First-principles data

Experimentally, NiSi2 (Fm-3m) has a volume of 13.17 Å³/atom (diffraction). According to WC, fluorite-type NiSi₂ has a volume per atom of 13 Å^3/atom.
Measurements on unstrained As2Se3 (phase not stated) find a smallest direct gap of 2.0 eV (single crystal, 300 K, optical absorption). At the rev-vdW-DF2 level, As₂Se₃ (C2/m) (ε = +2% along [010], all other strain components zero) shows a calculated minimum vertical band gap of 0.535 eV.
According to HSE06, AsCaMgPSr (Cmc2₁) (ε_biax = +1.2% in the (100) plane) has a maximum first-shell bond length around magnesium of 2.774 angstrom and an out-of-plane strain ε_⊥ for the (100) orientation of -0.640 %.
At the MS-PBEl level, HfO₄Rb₄ (I4̄2m) shows a directionally averaged hole effective mass (harmonic mean) of 7.219 mₑ.
At the GW (G₀W₀@PBE) level, C₄H₅N₃Se₅ (P1̄) shows a calculated bandgap energy of 1.7 eV.
At the r2SCAN+D3(BJ) level, Se₈Sn₃Zr (P3̄m1) shows a calculated minimum vertical band gap of 0.499 eV.
According to N12, Rh7Cd (Fm-3m) has a volume per atom of 14 Å^3/atom.
According to HSE12, Co2Ga2Sn (P-3m1) has a K_0 of 154 GPa.
At the HSE06 level, InPd₄Sn (Cmmm) shows an electronic DOS in a window of about ±0.2 eV centered on the Fermi energy of 0.307 states/eV per atom.
According to PBEsol, Fe₂Mn₆Pd (C2/m) (remark: not the ground state; doubtful) has a volume per atom of 11 Å^3/atom.
According to PBEsol, Cr₃Fe (Cmcm) has a theoretical density of 8.033 g cm⁻³, a mean nearest-neighbor separation of 2.392 angstrom, an a of 5.604 angstrom, a cell parameter along the b axis of 7.917 angstrom, a lattice parameter c of 3.948 angstrom and a mean distance between the iron site and the 14 closest atoms of 2.579 angstrom.
At the BEEF-vdW level, Ba₂LaO₆Ta (R3̄) (uniaxially strained by +0.75% along [11̄00]) (remark: doubtful) shows an effective mass of electrons of 0.87 mₑ.
At the PBEsol+D4 level, CmS2 (P21/m) (+1.6% uniaxial strain along [001], other dimensions held) shows a largest on-site spin moment of 6.516 μ_B, a strain energy per atom of 2.487 meV atom⁻¹ and a tension-positive uniaxial stress of 2.630 GPa.
At the TPSS level, Li5RhO4 (C2/m) shows a magnetic moment per atom of 0.2 μB/atom.
According to PBEsol, KInP2S7 (C2) (at 0.5 GPa) has an effective mass of electrons of 1.19 mₑ.
According to r²SCAN, Al₃Au₂GaV₂ (Fmmm) (using the Ti₂Au₂Al₃Ga cell parameters) has a calculated bandgap energy of 0.0 eV.
At the r2SCAN+rVV10 level, Mo₂SSe₇W₂ (P3m1) (ε_biax = +1.5% in the (0001) plane) shows a directionally averaged hole effective mass (harmonic mean) of 1.003 mₑ, a strain energy per atom of 6.383 meV atom⁻¹ and a mean in-plane stress σ_∥ (positive = tensile) of 3.396 GPa.
At the r²SCAN level, LuAgCuAl (F-43m) shows a volume per atom of 17 Å^3/atom.
According to LDA, GaMg₄Sn₅ (P4/mmm) (remark: doubtful: it includes the strain energy of another functional's geometry) has an E_f of -0.1 eV atom⁻¹.
According to r2SCAN+D3(BJ), C6H8I4Hg2N2 (P-1) (at 4 GPa) has a calculated bandgap energy of 1.9 eV.
At the HSE06 level, BO₂SeY (Cmc2₁) (ε = +2.4% along [010], all other strain components zero) shows a calculated minimum vertical band gap of 3.875 eV, a strain energy per atom of 2.147 meV atom⁻¹ and a tension-positive uniaxial stress of 1.687 GPa.
At the Tersoff (force field) level, ordered Ge₀.₄Si₀.₆ (Imma) (ε_biax = +1% in the (010) plane) shows a strain energy per atom of 2.473 meV atom⁻¹ and a mean in-plane stress σ_∥ (positive = tensile) of 1.858 GPa.
According to HSE06, Ni4AgAl5 (P4/mmm) has a calculated bandgap energy of 0.0 eV.
Experiment gives unstrained Al2CaS4 (Fddd) a band gap of 4.63 eV (single crystal, 300 K, optical energy gap). According to TASK, Al₂CaS₄ (I422) (uniaxially strained by +0.8% along [100]) has a calculated minimum vertical band gap of 4.986 eV.
At the SevenNet-l3i5 (machine-learned potential) level, Zr6O3N (R-3) shows a K_0 of 208 GPa.
According to r2SCAN+D3(BJ), C₁₈H₄Cl₄As₄S₄ (P1̄) (under 1 GPa) (remark: without LO-TO splitting) has a highest optical phonon frequency at Γ of 3194 1/cm.
According to PBEsol, Al₆IrNi₃Pt₂ (Amm2) has an electronic DOS in a window of about ±0.4 eV centered on the Fermi energy of 0.407 states/eV per atom.
At the WC level, Al₃NP₂ (P3m1) shows a volume per atom of 17 Å^3/atom.
As measured, Lu2O7Si2 (C2/m) at ambient pressure has an optical gap of 7.15 eV (10 K, exciton peak in synchrotron VUV luminescence excitation). According to PBEsol, beta-Lu₂O₇Si₂ (under 1.5 GPa) has a calculated bandgap energy of 4.7 eV.
Experimentally, BaO3Zr (cubic perovskite, Pm-3m) has a smallest direct gap of 4.89 eV (UV-visible transmittance). According to PBEsol, BaO₃Zr (P2₁/m) has a calculated minimum vertical band gap of 3.752 eV.
At the r²SCAN level, Co₅Fe₂Ni (I4/mmm) (uniaxially strained by -2% along [001]) shows an electronic DOS in a window of about ±0.2 eV centered on the Fermi energy of 0.576 states/eV per atom, a spin polarization near E_F of -58.46 %, a largest on-site spin moment of 2.946 μ_B, an orbital moment m_orb of the most strongly magnetic element of 0.052 μ_B, a strain energy per atom of 1.546 meV atom⁻¹ and a tension-positive uniaxial stress of -2.041 GPa.
Experiment gives unstrained As2Te3 (R-3m) a = 4.047, c = 29.492 Å (300 K, powder diffraction). Experiment gives unstrained As2Te3 (monoclinic, C2/m) a density of 6.25 g/cm³. At the HSE06+D3 level, rhombohedral As₂Te₃ (ε_biax = +0.75% in the (0001) plane) shows an a of 4.053 angstrom, a lattice parameter c of 29.06 angstrom, a theoretical density of 6.418 g cm⁻³, a mean nearest-neighbor separation of 2.842 angstrom, a smallest first-neighbour distance of tellurium of 2.812 angstrom and a maximum first-shell bond length around tellurium of 2.963 angstrom.